Computed values

- intermetallic Sc2Ru3Ni (space group R-3m, no. 166): MACE-MPA-0 (machine-learned potential) average volume per atom 16 A^3/atom
- strontium cadmium bismuth antimonide (Sr2CdBiSb) (space group Cmc21, no. 36): PBEsol average volume per atom 33 A^3/atom
- stannite Cu2FeSnS4: PBEsol (remark: not the ground state) average volume per atom 19 A^3/atom; vs measured: volume 19.91 Å³/atom (diffraction)
- strontium lanthanum aluminum germanide (SrLa2Al2Ge4) (space group Cm, no. 8): PBEsol average volume per atom 23 A^3/atom
- scandium bismuth carbide (Sc3BiC) (space group R-3m, no. 166): HSEsol average volume per atom 18 A^3/atom
- Cu4Ag2PdIn3Sn2 (space group Pm, no. 6): PET-OMAD-S (machine-learned potential) average volume per atom 19 A^3/atom
- CdInGaSiAs4 (space group I-4): PBEsol0 average volume per atom 24 A^3/atom
- BeZn2Te3 (space group Imm2): r2SCAN average volume per atom 26 A^3/atom
- lanthanum zinc cadmium arsenide (La4ZnCdAs8) (space group I-42m, no. 121): PBEsol average volume per atom 24 A^3/atom
- intermetallic Sc4Pt2AuAg (space group R-3m, no. 166): r2SCAN average volume per atom 19 A^3/atom
- scandium platinum silicide (ScPt2Si2) (space group P4/nmm, no. 129): PBEsol average volume per atom 16 A^3/atom
- Pt4Ag (space group C2/m): HISS average volume per atom 15 A^3/atom
- Sn2Ag3AuIn2Bi2 (space group P3m1, no. 156): r2SCAN average volume per atom 29 A^3/atom
- cadmium zinc sulfide (Cd2ZnS3) (space group P63mc, no. 186): Stillinger-Weber (force field) average volume per atom 23 A^3/atom
- intermetallic Ni2RhAl4 (space group I4/mmm, no. 139): HSE06 average volume per atom 14 A^3/atom
- Hf2S3Se (space group Pm): rVV10 average volume per atom 24 A^3/atom